{"formula": "Rb3VCO8", "sg": "Cm, no. 8", "xc": "SCAN", "theoretical minimum direct energy gap [eV]": 2.780}
{"formula": "Rb4NaLiB2P4", "sg": "Cm", "xc": "GW (G0W0@HSE06)", "onset of the high-absorption region (α ≥ 10/μm) [eV]": 3.500, "power reflection coefficient at 589 nm [%]": 14.72, "index of refraction at 589 nm": 2.245, "imaginary part of the refractive index at 589 nm": 0.000, "index of refraction at 193 nm": 1.859, "imaginary part of the refractive index at 193 nm": 1.094}
{"formula": "Mo6Ru7", "sg": "R-3m", "xc": "hybrid DFT (HSE06)", "DOS within ~0.4 eV of EF [states/eV per atom]": 0.775}
{"formula": "Fe3Co2Pt", "sg": "P-3m1, no. 164", "case": "cell parameters taken from Fe3Co2Ni", "xc": "DFT (PBEsol)", "DOS within ~0.2 eV of EF [states/eV per atom]": 1.030, "spin polarization near the Fermi level [%]": -67.85, "largest atomic spin magnetic moment [Bohr magnetons]": 2.597}
{"formula": "CdZn7S5Se3", "sg": "P3m1, no. 156", "xc": "DFT (PBEsol)", "heat of formation [eV per atom]": -0.72}
{"formula": "Ti8AgPdZn2", "sg": "I4/mmm", "case": "-0.5% uniaxial strain along [001]", "xc": "hybrid DFT (HSE06)", "DOS within ~0.4 eV of EF [states/eV per atom]": 0.429}
{"formula": "HfFe4Pd", "sg": "F-43m, no. 216", "xc": "hybrid DFT (HSE06)", "remark": "without LO-TO splitting", "highest-frequency Γ mode without LO–TO splitting [cm^-1]": 376}
{"formula": "MgLa2CoO6", "sg": "R-3, no. 148", "case": "uniaxial strain ε = +0.8% along [0001]", "xc": "PBEsol+SOC", "magnetization M [μB per atom]": 0.10}
{"formula": "manganese metal (Mn)", "sg": "Im-3m, no. 229", "case": "10 GPa", "xc": "DFT (LDA)", "remark": "doubtful", "magnetization M [μB per atom]": 0.29}
{"formula": "zinc dibromide (ZnBr2)", "sg": "P-3m1, no. 164", "xc": "BEEF-vdW", "mean atomic volume [Å3/atom]": 28.1, "lab value": "ZnBr2 (I41/acd): volume 29.42 Å³/atom (diffraction)"}
{"formula": "InSn2TaO6", "sg": "Fm-3m, no. 225", "xc": "DFT (PBEsol)", "heat of formation [eV per atom]": -1.79}
{"formula": "Cd4Hf3SnO12", "sg": "P-1, no. 2", "case": "uniaxial strain ε = +3% along [001]", "xc": "N12-SX", "theoretical band gap [eV]": 3.79}